First-principles data

| Formula | Symmetry | System | Theory | Remark | Result | measured |
|---|---|---|---|---|---|---|
| W$_{6}$MoN$_{7}$ | P-6m2 | substitutional Cl impurity at the N site ($\mathrm{Cl_{N}}$) (site 2 of 4), 4.76% Cl substitution | DFT (PBE) | - | density of states within about 0.4 eV of the Fermi level 0.500 states/eV per atom | - |
| face-centered cubic Au | - | neutral Au vacancy ($\mathrm{Va_{Au}}$), 27-site supercell | DFT (PBE) | doubtful | density of states within about 0.4 eV of the Fermi level 0.347 states/eV per atom | - |
| zinc blende GaBi | - | - | AM05 | - | density of states within about 0.4 eV of the Fermi level 0.093 states/eV per atom | - |
| Pt$_{3}$In$_{7}$ | Im-3m | neutral interstitial Pt ($\mathrm{Pt_{i}}$), 40-site supercell | DFT (PBEsol) | - | density of states within about 0.4 eV of the Fermi level 0.281 states/eV per atom | - |
| NbVS2Se2 | - | sheet | RPBE | - | density of states within about 0.4 eV of the Fermi level 0.552 states/eV per atom; spin polarisation near the Fermi level 27.37 %; largest spin moment on one atom 1.192 μB | - |
| LaPd$_{2}$Si$_{2}$ | I4/mmm | +1.5% biaxial strain in the (001) plane | optB88-vdW | - | density of states within about 0.4 eV of the Fermi level 0.507 states/eV per atom | - |
| InBNSb | R3m | neutral vacant N site ($\mathrm{Va_{N}}$), 28-site supercell | optB88-vdW | - | density of states within about 0.4 eV of the Fermi level 0.152 states/eV per atom | - |
| RbKRhF$_{6}$ | F-43m | neutral vacant Rb site ($\mathrm{Va_{Rb}}$), 36-site supercell | DFT (PBE) | doubtful | density of states within about 0.4 eV of the Fermi level 0.505 states/eV per atom; spin polarisation near the Fermi level -81.59 % | - |
| MgAlB$_{4}$ | Immm | - | revTPSS | - | density of states within about 0.4 eV of the Fermi level 0.139 states/eV per atom | - |
| GaGe$_{2}$SbTe$_{5}$ | P3m1 | substitutional In impurity at the Sb site ($\mathrm{In_{Sb}}$), substitution level 1/4 | rVV10 | - | density of states within about 0.4 eV of the Fermi level 0.395 states/eV per atom | - |
| Pt$_{3}$TeSe$_{5}$ | P3m1 | - | DFT (PBEsol) | doubtful: the average over energy may be far from the value at the Fermi level itself, and can even change the other way | density of states within about 0.4 eV of the Fermi level 0.289 states/eV per atom | - |
| Nb2N | P-3m1 | V substituting for Nb, 1 in 18 | DFT (PBE) | - | density of states within about 0.4 eV of the Fermi level 0.483 states/eV per atom | - |
| antifluorite Be$_{2}$B | Fm-3m | substitutional Si impurity at the Be site ($\mathrm{Si_{Be}}$), substitution level 1/32 | r2SCAN meta-GGA | - | density of states within about 0.4 eV of the Fermi level 0.239 states/eV per atom | - |
| GeSb$_{2}$Se$_{2}$Te$_{2}$ | R-3m | substitutional P impurity at the Se site ($\mathrm{P_{Se}}$), substitution level 1/8 | optB88-vdW | - | density of states within about 0.4 eV of the Fermi level 0.311 states/eV per atom | - |
| TaMoS$_{2}$Se$_{2}$ | P3m1 | substitutional Sb impurity at the Se site ($\mathrm{Sb_{Se}}$) (next to 3 Mo), substitution level 1/8 | DFT-LDA | doubtful | density of states within about 0.4 eV of the Fermi level 0.525 states/eV per atom | - |
| LiCaCu$_{4}$ | Cmmm | substitutional Zr impurity at the Ca site ($\mathrm{Zr_{Ca}}$), doped with 16.7% Zr, biaxially strained by +0.5% in the (100) plane ({11-20} in parent hexagonal indices) | DFT (PBEsol) | - | density of states within about 0.4 eV of the Fermi level 0.458 states/eV per atom | - |
| HfZrAs$_{3}$Se | Cmm2 | (110) biaxial strain ε$_{∥}$ = +3%, ordered-cell indexing | DFT (PBE) | - | density of states within about 0.4 eV of the Fermi level 0.222 states/eV per atom | - |
| Ta$_{3}$NbSi$_{4}$C$_{8}$ | P3m1 | - | DFT (PBEsol) | - | density of states within about 0.4 eV of the Fermi level 0.240 states/eV per atom | - |
| LaNiBN | P4/nmm | substitutional S impurity at the N site ($\mathrm{S_{N}}$), 25% S substitution | WC | - | density of states within about 0.4 eV of the Fermi level 0.419 states/eV per atom | - |
| Si8C7Ge | Pm | N substituting for C (site 1 of 7), 14.3% N | DFT (PBEsol) | - | density of states within about 0.4 eV of the Fermi level 0.170 states/eV per atom | - |
| HfTaNb$_{4}$N$_{6}$ | Pm | neutral Ta antisite on the Nb site ($\mathrm{Ta_{Nb}}$) (site 1 of 4), 24-site supercell | DFT (PBEsol) | - | density of states within about 0.4 eV of the Fermi level 0.276 states/eV per atom | - |
| TiFe$_{6}$Ge$_{6}$ | P6/mmm | - | DFT (PBE) | - | density of states within about 0.4 eV of the Fermi level 0.880 states/eV per atom; spin polarisation near the Fermi level -16.76 %; largest spin moment on one atom 1.852 μB | ordered moment 1.68 μB (for Fe, 2 K, powder neutron diffraction) |
| NbSiC$_{2}$ | P6$_{3}$mc | substitutional Ga impurity at the Si site ($\mathrm{Ga_{Si}}$), substitution level 1/8 | DFT (PBE) | - | density of states within about 0.4 eV of the Fermi level 0.374 states/eV per atom | - |
| Ti$_{2}$SiGe | Pmmm | - | BLYP | - | density of states within about 0.4 eV of the Fermi level 0.614 states/eV per atom | - |
| MoReS$_{2}$Te$_{2}$ | Imm2 | substitutional P impurity at the S site ($\mathrm{P_{S}}$) (next to 1 Mo and 2 Re), 25% P substitution | DFT (PBEsol) | - | density of states within about 0.4 eV of the Fermi level 0.510 states/eV per atom | - |
| Pt$_{3}$S$_{2}$Se$_{4}$ | P3m1 | neutral vacant S site ($\mathrm{Va_{S}}$) (site 2 of 2), 36-site supercell | optB88-vdW | - | density of states within about 0.4 eV of the Fermi level 0.268 states/eV per atom | - |
| 4H-Cu | - | neutral interstitial O ($\mathrm{O_{i}}$), 36-site supercell | DFT-LDA | - | density of states within about 0.4 eV of the Fermi level 0.274 states/eV per atom | - |
| Zr3CN | R3c | Se substituting for N, 1 in 6 | r2SCAN meta-GGA | - | density of states within about 0.4 eV of the Fermi level 0.562 states/eV per atom | - |
| HfWCGe | R3m | O substituting for C, 1 in 7 | r2SCAN meta-GGA | - | density of states within about 0.4 eV of the Fermi level 0.450 states/eV per atom | - |
| CuNi$_{7}$ | Fm-3m | - | r2SCAN meta-GGA | - | density of states within about 0.4 eV of the Fermi level 1.111 states/eV per atom; spin polarisation near the Fermi level -73.32 %; largest spin moment on one atom 0.837 μB | - |
| SnPt3S3Se3Te2 | Pm | - | DFT (PBE) | - | density of states within about 0.4 eV of the Fermi level 0.169 states/eV per atom | - |
| Hf$_{2}$Zr$_{3}$NbN$_{6}$ | P2/m | neutral interstitial O ($\mathrm{O_{i}}$), 24-site supercell | r2SCAN meta-GGA | - | density of states within about 0.4 eV of the Fermi level 0.267 states/eV per atom | - |